Simulation summary

- tetragonal hafnium(IV) oxide, at 12 GPa: PET-OMat-S+D3(BJ) (machine-learned potential) volume per atom 10.4 A^3/atom [experimental value: HfO2 (P21/c) at ambient pressure: volume 11.53 Å³/atom (diffraction)]
- CuAu-ordered GaAlN₂ (space group #115), biaxially strained by -2% in the (001) plane: MACE-MPA-0+D3(BJ) (machine-learned potential) lowest optical phonon frequency at Γ (imaginary shown as negative) 240.5 cm⁻¹
- cubic CuAlCr₄S₈ (space group #216), uniaxially strained by +2% along [111], zero transverse strain: PBE average nearest-neighbour interatomic distance 2.337 Å, minimum first-shell distance around Al 2.306 Å, longest Al bond length in the first coordination shell 2.323 Å
- trigonal C₅Si₇ (space group #156): PBE DOS near EF (about ±0.4 eV) 0.253 states/eV per atom
- rhombohedral cadmium tin diphosphide (space group #160), uniaxially strained by -2.4% along [11̄00], zero transverse strain: LDA DOS near EF (about ±0.2 eV) 0.135 states/eV per atom, energy relative to the unstrained structure 4.271 meV atom⁻¹, uniaxial stress (tension positive) -2.372 GPa
- TaOSe (space group Pmn21): revPBE DOS near EF (about ±0.2 eV) 0.554 states/eV per atom
- orthorhombic Ga₃AlAs₄ (space group #25): GFN1-xTB (tight binding) volume per atom 23.4 A^3/atom
- L10 NiFe: revPBE net magnetic moment μ 1.69 Bohr magnetons per atom [experimental value: NiFe (alloy, Fm-3m): saturation moment per atom 1.64 μB (magnetic induction)]
- beta-Pd₃Mg (space group #221): PBE bulk modulus B 130 GPa
- orthorhombic Ge₂N₂O (space group #36), biaxially strained by +1% in the (100) plane: PBE calculated lowest direct bandgap 2.606 eV
- trigonal ZrGeSi₂O₈ (space group #143), at 8 GPa: PBE calculated lowest direct bandgap 4.615 eV
- trigonal Mg₆S₃Te₂Se (space group #157), biaxially strained by +1% in the (0001) plane: HSE06@PBE calculated Eg 2.77 eV
- rhombohedral Y₂Fe₁₇B₃ (space group #166): PBE largest on-site spin moment 2.630 μ_B
- CsLiNb2O6 (space group R3m): vdW-DF-C09 direction-averaged hole mass mh (harmonic mean) 1.824 m_0
- GaSbSe₂Te, two-dimensional (2D) nanosheet: PBE lowest optical phonon frequency at Γ (imaginary shown as negative) -27.58 cm⁻¹
- rhombohedral NaCd₄As₃ (space group #166): PET-OMAD-S (machine-learned potential) volume per atom 23.9 A^3/atom [experimental value: volume 24.12 Å³/atom (200 K, diffraction)]
- orthorhombic Pt₂GaSb (space group #31): PET-MAD-S 1.6 (machine-learned potential) formation energy -0.53 eV atom⁻¹
- 15R-carborundum, biaxially strained by -1% in the (0001) plane: mBJ CBM effective mass 0.39 m_0 [experimental value: unstrained SiC (15R, R3m): electron mass 1 m_e]
- orthorhombic AgCuAl (space group #44): PBE formation energy -0.10 eV atom⁻¹
- monoclinic Ti₂Pt₂S₇Se (space group #8), using the Sn₂Pt₂S₇Se cell parameters: PBE CBM effective mass 0.52 m_0
- trigonal Sc₄GeTe₇ (space group #164): r2SCAN+rVV10 CBM effective mass 0.66 m_0
- tetragonal Pb₂HfSnO₆ (space group #123): PBE (remark: doubtful) direction-averaged hole mass mh (harmonic mean) 1.562 m_0
- hexagonal lithium bromide (space group #194): PBE (remark: without LO-TO splitting) highest phonon wavenumber at q = 0 (without LO–TO splitting) 377 cm⁻¹ [experimental value: LiBr (Fm-3m): highest zone-centre phonon 170 cm⁻¹ (film, far-infrared transmission)]
- orthorhombic HfGeTi₂Se₈ (space group #25): r2SCAN+rVV10 calculated Eg 0.00 eV